Q: What does PBEsol give for C15 ZrFe2 (space group Fd-3m) (-1.5% uniaxial strain along [110])?
A: The N(E) within ~0.2 eV of EF is 0.877 states/eV per atom, the DOS spin polarization near EF is -14.30 %, the highest spin magnetic moment among all atomic sites is 1.731 Bohr magnetons, the ΔE vs. the undeformed cell is 2.226 meV atom⁻¹ and the uniaxial stress (+ tensile, − compressive) is -3.185 GPa.
Experimentally, unstrained ZrFe2 (MgCu2 type, Fd-3m) has an ordered moment of 1.56 μB (for Fe).

Q: What does PW91 give for SnGe (space group P63/mmc) (at 6 GPa)?
A: The N(E) within ~0.2 eV of EF is 0.469 states/eV per atom and the average vF is 11.51 10⁵ m/s.

Task: estimate the PBE+D3(BJ) result for ReSSe (space group R3m).
Answer: N(E) within ~0.2 eV of EF 0.693 states/eV per atom and average vF 3.501 10⁵ m/s

Q: What does LDA give for PtCo3SiGe3 (space group Pm) (remark: doubtful)?
A: The N(E) within ~0.2 eV of EF is 0.437 states/eV per atom.

Task: estimate the r2SCAN result for rock-salt indium monoselenide.
Answer: N(E) within ~0.2 eV of EF 0.477 states/eV per atom and average vF 8.559 10⁵ m/s

Task: estimate the LDA result for titanium monofluoride (space group P63mc) (pressure: 10 GPa).
Answer: N(E) within ~0.2 eV of EF 1.018 states/eV per atom, DOS spin polarization near EF -12.36 %, highest spin magnetic moment among all atomic sites 0.326 Bohr magnetons and ΔH relative to P42/mmc -106.8 meV atom⁻¹

Task: estimate the PBEsol result for ScCrH2 (space group Pmmm) (keeping the ScVH2 lattice).
Answer: N(E) within ~0.2 eV of EF 0.621 states/eV per atom, average vF 2.718 10⁵ m/s and DOS spin polarization near EF 10.00 %

Q: What does SCAN give for PdNiSi2 (space group Pmn21)?
A: The N(E) within ~0.2 eV of EF is 0.250 states/eV per atom.

Task: estimate the PBE result for IrSnO4 (space group Cmmm) (+1% biaxial strain in the (100) plane).
Answer: N(E) within ~0.2 eV of EF 0.460 states/eV per atom, DOS spin polarization near EF -8.90 %, highest spin magnetic moment among all atomic sites 0.326 Bohr magnetons, ΔE vs. the undeformed cell 3.493 meV atom⁻¹ and direction-averaged in-plane stress σip (positive for tension) 4.964 GPa

Task: estimate the WC result for ReWS2Se2 (space group P3m1) (at 1.5 GPa).
Answer: N(E) within ~0.2 eV of EF 0.451 states/eV per atom

Q: What does rev-vdW-DF2 give for SnReSe2Te2 (space group Pm) (pressure: 3 GPa)?
A: The N(E) within ~0.2 eV of EF is 0.443 states/eV per atom.

Task: estimate the PBEsol result for WMo5 (space group C2/m) (+1% biaxial strain in the (100) plane).
Answer: N(E) within ~0.2 eV of EF 0.579 states/eV per atom, ΔE vs. the undeformed cell 4.247 meV atom⁻¹ and direction-averaged in-plane stress σip (positive for tension) 4.496 GPa

Q: What does PBEsol give for β-tin (space group I41/amd) ((001) biaxial strain, ε = -1%)?
A: The N(E) within ~0.2 eV of EF is 0.458 states/eV per atom, the average vF is 12.96 10⁵ m/s, the ΔE vs. the undeformed cell is 2.076 meV atom⁻¹ and the direction-averaged in-plane stress σip (positive for tension) is -1.338 GPa.

Task: estimate the r2SCAN result for tetragonal Ba122.
Answer: N(E) within ~0.2 eV of EF 0.484 states/eV per atom and highest spin magnetic moment among all atomic sites 2.425 Bohr magnetons
In the lab, it shows an ordered moment of 0.87 μB (for Fe, in the orthorhombic phase that forms on cooling, at 5 K, by neutron diffraction, on a powder).

Task: estimate the LDA result for Ba3C (space group P63/mcm).
Answer: N(E) within ~0.2 eV of EF 0.910 states/eV per atom

Task: estimate the revPBE result for CoPt2Ni (space group Pmmm).
Answer: N(E) within ~0.2 eV of EF 1.159 states/eV per atom, average vF 3.095 10⁵ m/s, DOS spin polarization near EF -58.64 % and highest spin magnetic moment among all atomic sites 2.015 Bohr magnetons

Task: estimate the PBEsol result for BaSrFeBiO6 (space group F-43m) (+0.5% uniaxial strain along [110]) (remark: not the ground state; doubtful).
Answer: N(E) within ~0.2 eV of EF 0.096 states/eV per atom and DOS spin polarization near EF -75.38 %

Q: What does PBE give for A15 Nb3Si (space group Pm-3n) (remark: doubtful)?
A: The N(E) within ~0.2 eV of EF is 1.295 states/eV per atom.

Q: What does LAK give for cubic perovskite SRO (pressure: 7.5 GPa) (remark: doubtful)?
A: The N(E) within ~0.2 eV of EF is 0.214 states/eV per atom.

Q: What does PBEsol give for Y2Mn2O3S3 (space group P-4m2)?
A: The N(E) within ~0.2 eV of EF is 0.433 states/eV per atom and the highest spin magnetic moment among all atomic sites is 2.816 Bohr magnetons.

Task: estimate the revPBE result for Sc2AgTiN4 (space group P-6m2) ((0001) biaxial strain, ε = -1%).
Answer: N(E) within ~0.2 eV of EF 0.167 states/eV per atom, ΔE vs. the undeformed cell 1.910 meV atom⁻¹ and direction-averaged in-plane stress σip (positive for tension) -2.779 GPa

Q: What does PBE give for MnCoNi4Al4 (space group P4mm) ((001) biaxial strain, ε = +1%)?
A: The N(E) within ~0.2 eV of EF is 0.512 states/eV per atom, the DOS spin polarization near EF is 0.85 %, the highest spin magnetic moment among all atomic sites is 3.255 Bohr magnetons, the ΔE vs. the undeformed cell is 1.398 meV atom⁻¹ and the direction-averaged in-plane stress σip (positive for tension) is 1.774 GPa.

Task: estimate the LDA result for IrRh2Co3 (space group Cm) (+2.25% shear strain between [010] and [001]).
Answer: N(E) within ~0.2 eV of EF 1.410 states/eV per atom, DOS spin polarization near EF 10.70 % and highest spin magnetic moment among all atomic sites 1.524 Bohr magnetons

Q: What does r2SCAN give for ordered GeS1.5Se0.5 (space group P3m1) (keeping the Ti2S3Se lattice)?
A: The N(E) within ~0.2 eV of EF is 0.134 states/eV per atom.

Q: What does PW91 give for a sheet of PdTa2S5Se (+3% uniaxial strain along the shortest lattice vector)?
A: The N(E) within ~0.2 eV of EF is 0.147 states/eV per atom.

Q: What does PBEsol give for Mo3ZrN2 (space group Amm2) (pressure: 15 GPa)?
A: The N(E) within ~0.2 eV of EF is 0.607 states/eV per atom.

Task: estimate the optB86b-vdW result for RhSi (space group P21/c) (-3.6% uniaxial strain along [001]) (remark: doubtful: the average over energy may be far from the value at the Fermi level itself, and can even change the other way).
Answer: N(E) within ~0.2 eV of EF 0.085 states/eV per atom

Q: What does TPSS give for AlVC2 (space group P3m1) ((0001) biaxial strain, ε = +1%)?
A: The N(E) within ~0.2 eV of EF is 0.224 states/eV per atom.

Task: estimate the PW91 result for CaCu5-type lanthanum pentanickel (space group P6/mmm) ((0001) in-plane biaxial strain of +1.6%, no out-of-plane cell relaxation).
Answer: N(E) within ~0.2 eV of EF 0.979 states/eV per atom, DOS spin polarization near EF -36.75 % and highest spin magnetic moment among all atomic sites 0.343 Bohr magnetons

Task: estimate the rev-vdW-DF2 result for Zr6FeTe2 (space group P-62m).
Answer: N(E) within ~0.2 eV of EF 0.849 states/eV per atom

Task: estimate the PBE result for NaSnO3 (space group P4mm) (remark: doubtful: the average over energy may be far from the value at the Fermi level itself, and can even change the other way).
Answer: N(E) within ~0.2 eV of EF 1.015 states/eV per atom

Task: estimate the PBE+D3(BJ) result for InBNP (space group Cm).
Answer: N(E) within ~0.2 eV of EF 0.332 states/eV per atom and average vF 4.821 10⁵ m/s